{"formula": "(112̄0) ordered Hg₀.₈Zn₀.₂Te surface", "sg": "R3m, rhombohedral", "case": "thickness t = 4.5 Å", "xc": "HSE06", "calculated bandgap [eV]": 2.10}
{"formula": "ordered Hf₀.₆Ti₀.₄N", "sg": "R3̄m, rhombohedral", "case": "substitutional Sn on the Ti site (Sn_{Ti}), Sn doping level: 25%", "xc": "PBEsol", "electronic density of states near the Fermi level (within about 0.4 eV) [states/eV per atom]": 0.289}
{"formula": "(110) EuSrO₂ surface", "sg": "P4/mmm, tetragonal", "case": "thickness t = 7.7 Å", "xc": "r²SCAN", "remark": "doubtful", "work function φ [eV]": 2.14}
{"formula": "ordered InTe₀.₅S₀.₅", "sg": "Pmn2₁, orthorhombic", "xc": "RPBE", "remark": "doubtful: the k-points may have missed a band edge, or a crossing of bands", "electron effective mass m* [m₀]": 0.24}
{"formula": "In₄AlAs₂Sb₃", "sg": "R3m, rhombohedral", "xc": "PET-OMat-S+D3(BJ) (machine-learned potential)", "arithmetic mean of the Voigt and Reuss shear moduli [GPa]": 20.96, "aggregate Young's modulus Y (VRH) [GPa]": 54.86, "single-crystal elastic constant C11 [GPa]": 80.80, "single-crystal elastic constant C12 [GPa]": 33.75, "single-crystal elastic constant C13 [GPa]": 28.31, "single-crystal elastic constant C33 [GPa]": 88.31}
{"formula": "ordered Hf₀.₂₅Zr₀.₇₅O₂", "sg": "P1, triclinic", "xc": "revTPSS", "remark": "doubtful: it includes the strain energy of another functional's geometry", "enthalpy of mixing ΔH_mix from the Pca21 end members HfO₂ and ZrO₂ [meV per atom]": 0.411}
{"formula": "K4P3", "sg": "Cmcm", "xc": "PBE", "cell volume per atom [Å³/atom]": 31.0, "observed": "volume 29.86 Å³/atom (diffraction)"}
{"formula": "Si₃GeCSn", "sg": "P1, triclinic", "xc": "PBEsol", "remark": "doubtful: the gap is so narrow that the bands may be inverted", "electron effective mass m* [m₀]": 0.22}
{"formula": "SrHfO3", "sg": "Pnma", "case": "(100) surface, 11.6 Å film", "xc": "r2SCANh", "ionization energy [eV]": 6.59}
{"formula": "ordered BSi₆.₅Sn₇.₅", "sg": "P1, triclinic", "case": "middle pair", "xc": "r²SCAN", "calculated electronic gap between occupied and empty levels [eV]": 0.000}
{"formula": "AgAl₆", "sg": "R3̄, rhombohedral", "case": "substitutional Cd on the Ag site (Cd_{Ag}), 1 out of 4", "xc": "r²SCAN", "electronic density of states near the Fermi level (within about 0.4 eV) [states/eV per atom]": 0.361}
{"formula": "PtAgCuZn", "sg": "Pmm2", "case": "neutral Ag-on-Zn antisite, 32-atom cell, from the pure elements", "xc": "r²SCAN", "defect formation enthalpy ΔH_f [eV]": 0.47}